Calculated properties

Within r²SCAN, Na2Yb2B2TeO10 in P21/c is found to have a hole mass (at 6° from c) of 30 m_e. Within r²SCAN, TlRu(SO4)2 in R-3 is found to have a field gradient Vzz (S) of -2.77 ×10²¹ V/m², a field gradient's asymmetry (S) of 0.00, a quadrupole coupling size (S) of 4.65 MHz and a highest NQR line (S) of 2.33 MHz. SmFeSb3 in Pbcm was studied in r²SCAN, where its formation energy equals -0.5 eV per atom. Within r²SCAN, Cu6NbVSe8 in P-42m is found to have an electron mass (in the ab plane) of 1.8 m_e and an electron mass (along c) of 7.3 m_e. Within HSE, BaThN2 in P63/mmc is found to have a computed least direct gap of 1.49 eV, a computed band gap with spin-orbit coupling of 1.17 eV and a computed least direct gap with spin-orbit coupling of 1.22 eV. Within r2SCAN+rVV10 shifted to the HSE06 gap, C10H9BrN4S in P-1 is found to have a refractive index at 589 nm (at 50° from b) of 1.58, a refractive index at 589 nm (at 31° from a) of 2.01 and a refractive index at 589 nm (at 36° from c) of 2.32. Within r²SCAN, Zr2Co in Cmcm is found to have an absorption of a small sphere in water (400 to 700 nm) of 12 μm²/μm³ and an absorption of a small sphere in water (700 to 1350 nm) of 4.3 μm²/μm³. Within r²SCAN, Hf2CoCuGe2 in P3m1 is found to have a mean Bader charge (Hf) of 1.58 e, a mean Bader charge (Co) of -0.79 e, a mean Bader charge (Cu) of -0.55 e and a mean Bader charge (Ge) of -0.91 e. Within r²SCAN, La21Fe8Sn7C12 in Fm-3m is found to have a nearest neighbours (Fe–C) of 1.91 Å, a nearest neighbours (La–C) of 2.63 Å and a nearest neighbours (La–Sn) of 3.40 Å. Within r²SCAN, Sr2RhPd3As4 in P-4m2 is found to have a resistivity times mean free path along worst axis of 83.2 ×10⁻¹⁶ Ω m². Within r²SCAN, Ba2PdTaO6 in Fm-3m is found to have a permittivity at 633 nm (ε1) of 4.0 and a permittivity at 633 nm (ε2) of 0.63. BaPd4In6 in I-42m was studied in r²SCAN, where its field gradient Vzz (Ba) equals 8.83 ×10²¹ V/m², its field gradient's asymmetry (Ba) equals 0.00, its quadrupole coupling size (Ba) equals 50.4 MHz, its highest NQR line (Ba) equals 25.2 MHz, its field gradient Vzz (Pd) equals -4.47 ×10²¹ V/m² and its field gradient's asymmetry (Pd) equals 0.45. ZrRhPd2 in P4/mmm was studied in r²SCAN, where its formation energy equals -0.8 eV per atom. Within r²SCAN, Ga-1212 (Sr2PrCu2GaO7) (remark: 4f levels left out; 4f moments left out) is found to have a gap slope with pressure of 2.2 meV/GPa, a computed gap slope with log volume of -0.27 eV, a computed least direct gap slope with log volume of -0.79 eV, a log moment slope with log volume of 0.17 and a hydrostatic bulk modulus of 125 GPa. CrTiF6 in P-1 was studied in r2SCAN+U, where its gap slope with pressure equals 22.7 meV/GPa, its computed gap slope with log volume equals -0.60 eV, its computed least direct gap slope with log volume equals -0.66 eV, its log moment slope with log volume equals 0.00 and its hydrostatic bulk modulus equals 26.5 GPa. Within r²SCAN, Ca3Cu4Si4 in Immm is found to have a colour CIELAB (L*) of 68, a colour CIELAB (a*) of 1, a colour CIELAB (b*) of -5 and a colour CIELAB (C*) of 5. C9H6FeO8 in P-1 was studied in r2SCAN+rVV10, where its formation energy equals -0.6 eV per atom. Cs2Dy2NpS6 in C2/m was studied in r2SCAN+rVV10, where its field gradient Vzz (Cs) equals -13.4 ×10²¹ V/m², its field gradient's asymmetry (Cs) equals 0.05, its quadrupole coupling size (Cs) equals 1.11 MHz and its highest NQR line (Cs) equals 0.237 MHz. Within r2SCAN+rVV10, Rb2Ag2PuSe4 in C2/m is found to have an energy above hull of 0.0 meV/atom, a cohesive energy of 3.67 eV/atom, a density of 6.30 g/cm³ and a formation energy with spin-orbit coupling of -1.171 eV/atom. Within r²SCAN, Sr3Sn2Ge2 in Immm is found to have an absorption of a small sphere in water (400 to 700 nm) of 11 μm²/μm³ and an absorption of a small sphere in water (700 to 1350 nm) of 12 μm²/μm³. Within r²SCAN, Sc2Ir5GeB2 in P4/mbm is found to have a field gradient Vzz (Sc) of 2.04 ×10²¹ V/m², a field gradient's asymmetry (Sc) of 0.27, a quadrupole coupling size (Sc) of 10.8 MHz, a highest NQR line (Sc) of 2.31 MHz, a field gradient Vzz (Ge) of 4.78 ×10²¹ V/m² and a field gradient's asymmetry (Ge) of 0.00. Within r²SCAN, ScNi8In3 in P3m1 is found to have a plasma frequency of 3.13 eV, a rms Fermi velocity of 2.55 ×10⁵ m/s, a resistivity times mean free path of 14.6 ×10⁻¹⁶ Ω m², a lowest plasma frequency of 2.87 eV, a highest plasma frequency of 3.59 eV and a resistivity times mean free path along best axis of 12.0 ×10⁻¹⁶ Ω m². W7Mo5 in Cmmm was studied in r²SCAN, where its absorption of a small sphere in water (400 to 700 nm) equals 9.6 μm²/μm³ and its absorption of a small sphere in water (700 to 1350 nm) equals 5.2 μm²/μm³. Sn(SO4)2·2H2O in P21/c was studied in r2SCAN+rVV10, where its hole mass (along b) equals 4.5 m_e, its hole mass (at 16° from the normal to the ab plane) equals 7.2 m_e and its hole mass (at 16° from a) equals 22 m_e. Within r2SCAN+U, BiNiO3 in P21/m is found to have a computed band gap of 0.8 eV. In the lab, BiNiO3 (triclinic distorted perovskite, P-1) shows a band gap of 1.1 eV (powder, soft X-ray emission and absorption). BaSrTi2O6 in P4/mmm was studied in r2SCAN shifted to the HSE06 gap, where its onset of direct absorption at 1 per μm equals 3.56 eV, its computed onset above band gap equals 0.28 eV, its onset of direct absorption at 10 per μm equals 3.94 eV, its direct absorption at 589 nm equals 0.00 per μm and its efficiency of an ideal solar cell 0.5 μm thick by direct absorption equals 1.0 %. LaPdScTe3 in P21/m was studied in r2SCAN+rVV10, where its field gradient Vzz (La) equals 6.71 ×10²¹ V/m², its field gradient's asymmetry (La) equals 0.54, its quadrupole coupling size (La) equals 33.4 MHz, its highest NQR line (La) equals 6.95 MHz, its field gradient Vzz (Sc) equals -0.76 ×10²¹ V/m² and its field gradient's asymmetry (Sc) equals 0.69. BaZnMnTe3 in Cmcm was studied in r2SCAN+rVV10, where its electrons per atom (filled shells, Ba 5p) equals 6.0, its band centre from the valence band top (filled shells, Ba 5p) equals -13.60 eV, its electrons per atom (filled shells, Zn 3d) equals 10, its band centre from the valence band top (filled shells, Zn 3d) equals -7.29 eV, its electrons per atom (filled shells, Mn 3d) equals 5.4 and its band centre from the valence band top (filled shells, Mn 3d) equals -3.28 eV. NaZn2GaCl6 in C2/c was studied in r2SCAN+rVV10, where its mean Bader basin volume (Na) equals 9.4 Å³, its mean Bader basin volume (Zn) equals 12.8 Å³, its mean Bader basin volume (Ga) equals 23.0 Å³ and its mean Bader basin volume (Cl) equals 33.0 Å³. Within r²SCAN, pyrochlore Pr2Ru2O7 is found to have a distance to the next valence band of its spin of 0.00 eV. Within r²SCAN, Sc5CoAu2 in Pbam is found to have a states at the Fermi level of 0.61 per eV per atom. Within r²SCAN, V2CrIrN in P4/mmm is found to have a net magnetic moment of 0.0 μB per atom.